Simulation summary

tetragonal MgTaCO (P4/nmm, #129) was studied in r2SCAN+rVV10, where its mean atomic volume equals 10.5 A^3/atom.

As measured, K3TcO2(CN)4 (P-1) has a volume of 18.93 Å³/atom (90 K, diffraction). Within r2SCAN+rVV10, triclinic K₃TcO₂(CN)₄ (P-1, #2) is found to have a mean atomic volume of 18.5 A^3/atom.

Within r2SCAN, CsBa3Ge4 (Pmm2) is found to have a mean atomic volume of 34.8 A^3/atom.

Within r2SCAN, orthorhombic SrIn₃Sn₂ (Cmmm, #65) is found to have a mean atomic volume of 28.1 A^3/atom.